DFT results

According to SCAN, LiMnCl₃ (R3̄) has a magnetization M of 1.00 Bohr magnetons per atom. At the r2SCAN+rVV10 level, the (100) surface of MgMnGe (P4/nmm) (5.7 Å film) shows a magnetization M of 1.09 Bohr magnetons per atom. According to vdW-DF2, ErV₂Ga₄ (I4/mmm) has a magnetization M of 0.40 Bohr magnetons per atom. At the DFT-LDA level, VHf2Se2S4 (C2/m) shows a magnetization M of 0.12 Bohr magnetons per atom. At the WC level, the (100) Co₃Ag₂Al surface (C2/m) (12.2 Å thick film) shows a magnetization M of 0.78 Bohr magnetons per atom. In the lab, CoS2 (Pa-3) shows a saturation moment per atom of 0.3033 μB (pyrite, single crystal, magnetometry). At the r²SCAN level, CoS₂ (Pa3̄) shows a magnetization M of 0.33 Bohr magnetons per atom. At the GGA-PBEsol level, the (0001) surface of hcp Co (P63/mmc) (13.9 Å film) shows a magnetization M of 1.58 Bohr magnetons per atom. At the HSE level, the (11-20) surface of ScVO3 (R-3) (5.1 Å film) shows a magnetization M of 0.40 Bohr magnetons per atom. At the HSE level, In₄TiVF₂Cl₈ (I4/mmm) shows a magnetization M of 0.19 Bohr magnetons per atom. According to HISS, the (010) K₂AuCoO₄ surface (Amm2) (4.4 Å thick film) has a magnetization M of 0.25 Bohr magnetons per atom. At the vdW-DF-cx level, Co₂Cu₅ (I4/mmm) shows a magnetization M of 0.43 Bohr magnetons per atom. According to HSE, the (110) MnIrCoAl surface (F4̄3m) (6.2 Å thick film) has a magnetization M of 1.48 Bohr magnetons per atom. According to GGA-PBEsol, RhNi₃ (Pm3̄m) has a magnetization M of 0.64 Bohr magnetons per atom. At the r²SCAN level, the (100) TiCo₄Ge₆ surface (I4̄2m) (9.1 Å thick film) shows a magnetization M of 0.28 Bohr magnetons per atom. At the r2SCAN+SOC level, CrSeI (P2₁/m) shows a magnetization M of 1.00 Bohr magnetons per atom. At the HISS level, the (110) CoAgCu₄ surface (P4mm) (7.3 Å thick film) shows a magnetization M of 0.33 Bohr magnetons per atom.